Computed values

compound, symmetry, case, theory, result, observed
Li4Ag2ZnSn, R3m, -, DFT (PBEsol), theoretical band gap 0.00 eV, -
HfMoO5, Pm, "ε_[100] = -4.5%, uniaxial", DFT (PBE), lattice parameter along the a axis 3.786 Å; b 3.810 Å; lattice parameter c 6.711 Å; density 6.140 g/cm^3; mean nearest-neighbour distance 1.894 Å; minimum first-shell distance around Mo 1.763 Å, -
ilmenite CdTiO3, -, -, PBE0, theoretical band gap 5.39 eV, "CdTiO3 (R-3): band gap = 4.03 eV (film, 174.85 nm, UV-Vis transmission)"
NiAs-type NiS, -, -, DFT (PBE), mean atomic volume 13.4 Å3/atom, volume = 13.60 Å³/atom (diffraction)
ReMoS2Se2, P3m1, -, PBE+D3(BJ), elastic tensor component C33 65.73 GPa; elastic tensor component C44 22.41 GPa; VRH Poisson's ratio 0.218, -
KBiO2, R-3m, -, DFT (PBE), theoretical band gap 0.95 eV, -
cubic ZrN, -, -, DFT (PBE), formation energy from the elements -1.74 eV per atom, formation enthalpy = -366 kJ/mol (cubic)
BaZnNF, P4/nmm, -, LAK, electron effective mass m* 0.33 m_e, -
Li4ZrTiSi2O10, P4mm, "(001) biaxial strain, ε = -2.4%", DFT (PBEsol), lattice parameter along the a axis 6.432 Å; lattice parameter c 4.500 Å; density 3.416 g/cm^3; mean nearest-neighbour distance 1.765 Å; minimum first-shell distance around Ti 1.703 Å; largest Ti–ligand distance in the first coordination shell 1.703 Å, -
MnFeSe2, P-4m2, "(001) biaxial strain, ε = -1.2%", DFT (r2SCAN), theoretical band gap 0.00 eV, -
LiBiO2, R-3m, -, DFT (PBEsol), theoretical band gap 1.09 eV, -
Ti4Ni4GeSi3, Pm, +6.75% shear strain between [010] and [001], DFT (PBE), density of electronic states g(E) within roughly 0.4 eV on either side of the Fermi level 0.533 states/eV per atom, -